Simulation summary

Calculations on infinite-layer SrCuO2 in P4/mmm (-2.4% biaxial strain in the (100) plane) with LAK yield a density of electronic states g(E) within roughly 0.2 eV on either side of the Fermi level of 0.175 states/eV per atom and an average Fermi velocity of 6.836 10⁵ m/s.
With MACE-MPA-0 (machine-learned potential), we obtain for K5AuO2Se in P4/mmm a B$_{0}$ of 23 GPa.
With DFT-PBEsol, we obtain for Mo2Cr2C3 in C2/m (-1.5% uniaxial strain along [010]) a cell volume per atom of 10.2 Å^3/atom.
Calculations on orthorhombic Ni$_{2}$AgRu$_{4}$ in Imm2, No. 44 with SevenNet-0 (machine-learned potential) yield an enthalpy of formation of 0.22 eV atom⁻¹.
With DFT-PBEsol, we obtain for cubic Ni$_{2}$GeS$_{4}$ in Fd$\bar{3}$m, No. 227 (remark: doubtful) a shear modulus (VRH average) of 18.24 GPa, an E$_{VRH}$ of 51.57 GPa and a Poisson's ratio (Hill) of 0.414.
Calculations on C8H14O6Te2 in P-1 with rVV10 yield a B$_{0}$ of 19 GPa.
In experiments on unstrained Sr2Pd2Al (Fdd2), the volume is 24.52 Å³/atom (293 K, diffraction). Calculations on Sr2Pd2Al in Fdd2 (+1% biaxial strain in the (001) plane) with DFT (r2SCAN) yield a cell volume per atom of 25.0 Å^3/atom.
Calculations on tetragonal Sc$_{2}$CrNi$_{9}$ in P4/mmm, No. 123 (ε_[001] = +1%, uniaxial) with DFT-PBEsol yield a cell volume per atom of 11.7 Å^3/atom.
Calculations on trigonal Mg$_{2}$Hg$_{4}$SSe$_{5}$ in P3m1, No. 156 with DFT (r2SCAN) yield an enthalpy of formation of -0.64 eV atom⁻¹.
Calculations on tetragonal PdFeCl$_{4}$ in I$\bar{4}$, No. 82 (spin-parallel state) with PBEsol+U yield a maximum local spin moment of 3.556 μB.
With hybrid DFT (HSE06), we obtain for orthorhombic HfSn$_{2}$SiO$_{8}$ in Pmmn, No. 59 an enthalpy of formation of -2.40 eV atom⁻¹.
Calculations on C6H11NO5 in P1 (+1% uniaxial strain along [010]) with DD-r²SCANH yield a calculated VBM–CBM gap of 9.21 eV.
In experiments on HgS (cinnabar (alpha), P3121) at ambient pressure, the band gap is 2.1 eV (direct). Calculations on α-mercuric sulfide (pressure: 1.5 GPa) with optPBE-vdW yield a calculated VBM–CBM gap of 1.17 eV.
With hybrid DFT (HSE06), we obtain for Co3AlNi4 in P2/m (on the lattice of Co3CuNi4) a total magnetic moment per atom of 1.04 μ_B/atom.
Calculations on Co5Cu2Ag7 in P4/mmm with BEEF-vdW (remark: doubtful: it includes the strain energy of another functional's geometry) yield an enthalpy of formation of 0.42 eV atom⁻¹.
Calculations on orthorhombic TaNb$_{2}$Cr$_{2}$N$_{5}$ in Imm2, No. 44 (pressure: 10 GPa) with DFT (r2SCAN) yield a maximum first-shell bond length around chromium of 2.124 Å and a ΔV/V$_{0}$ of -3.248 %.
With GLLB-SC, we obtain for montroydite (mercury oxide) in Pnma, No. 62 ((010) plane strained biaxially by -2.4%) a calculated lowest direct bandgap of 3.128 eV.
With PBEsol+SOC, we obtain for Dy2CuGa in P4/mmm (remark: not the ground state) a total magnetic moment per atom of 2.31 μ_B/atom.
With hybrid DFT (HSE06), we obtain for Co2Fe5Pd in Imm2 (remark: doubtful: it includes the strain energy of another functional's geometry) an enthalpy of formation of 0.07 eV atom⁻¹.
Calculations on trigonal VSn$_{3}$Se$_{5}$Te$_{3}$ in P3m1, No. 156 with optB88-vdW yield a density of electronic states g(E) within roughly 0.4 eV on either side of the Fermi level of 0.562 states/eV per atom, a spin polarization near the Fermi level of 35.04 % and a maximum local spin moment of 1.849 μB.
With hybrid DFT (HSE06), we obtain for BeCd6Te7 in R3 a cell volume per atom of 33.1 Å^3/atom.
Calculations on monoclinic Rb$_{2}$InGaAs$_{2}$O in Cm, No. 8 (pressure: 3 GPa) with hybrid DFT (HSE06) yield an a of 12.45 Å, a lattice constant b of 4.099 Å, a unit-cell parameter c of 7.787 Å, a D$_{calc}$ of 5.095 g/cm^3, a ⟨d$_{NN}$⟩ of 2.415 Å and a shortest Rb nearest-neighbour distance of 3.001 Å.
Calculations on K2CeAg2S4 in C2/m (-4.5% uniaxial strain along [001], other dimensions held) with DFT (r2SCAN) yield a m$_{h}$* (harmonic average over directions) of 1.073 m_0, a strain-induced change in total energy of 10.63 meV atom⁻¹ and a uniaxial stress σ (positive in tension) of -3.028 GPa.
Calculations on rhombohedral ordered Ba$_{0.5}$Sr$_{0.5}$In in R3m, No. 160 with r²SCAN+SOC yield an enthalpy of formation of -0.46 eV atom⁻¹.